{"formula": "K4PbI6", "sg": "Pbam", "case": "on the lattice of Tl4PbI6", "xc": "HSE03", "theoretical minimum direct band gap [eV]": 3.623}
{"formula": "B2 LiCl", "xc": "DFT-LDA", "theoretical minimum direct band gap [eV]": 4.814, "lab value": "LiCl (NaCl structure, Fm-3m): band gap = 9.4 eV"}
{"formula": "PbSrZrSnO6", "sg": "P4/mmm", "case": "at 2.5 GPa", "xc": "HSE06@PBE", "theoretical minimum direct band gap [eV]": 4.187}
{"formula": "Ga4PAs3", "sg": "Pmm2", "xc": "DFT (PBEsol)", "theoretical minimum direct band gap [eV]": 0.729, "lab value": "Ga4PAs3 (alloy, F-43m): band gap = 1.72 eV (film, photoluminescence)"}
{"formula": "SbB2N3", "sg": "P63/mcm", "xc": "rev-vdW-DF2", "theoretical minimum direct band gap [eV]": 0.584}
{"formula": "ferroelectric LiNbO3", "xc": "mBJ", "theoretical minimum direct band gap [eV]": 4.238, "lab value": "smallest direct gap = 4.3 eV (single crystal, 298 K, direct transition)"}
{"formula": "HfSn3Se6S2", "case": "ultrathin sheet", "xc": "PBE0@PBE", "theoretical minimum direct band gap [eV]": 1.641}
{"formula": "Ruddlesden-Popper Ba2PbO4", "sg": "I4/mmm", "xc": "GW (G0W0@PBE)", "theoretical minimum direct band gap [eV]": 2.494}
{"formula": "ZnTiO3", "sg": "Pna21", "case": "+1.5% biaxial strain in the (001) plane", "xc": "DFT (PBE)", "theoretical minimum direct band gap [eV]": 2.840, "lab value": "unstrained ZnTiO3 (R-3): band gap = 3.1 eV"}
{"formula": "BiSb3Se3Te3", "sg": "R3m", "xc": "PBE0", "theoretical minimum direct band gap [eV]": 0.932}
{"formula": "orthorhombic Ca2Si", "xc": "DFT (r2SCAN)", "theoretical minimum direct band gap [eV]": 0.539, "lab value": "band gap = 0.9 eV (298 K)"}
{"formula": "Ge2SSe", "sg": "Pmn21", "xc": "PW91", "theoretical minimum direct band gap [eV]": 1.071, "lab value": "Ge2SSe (alloy, Pnma): smallest direct gap = 1.38 eV (polarised absorption and photoreflectance)"}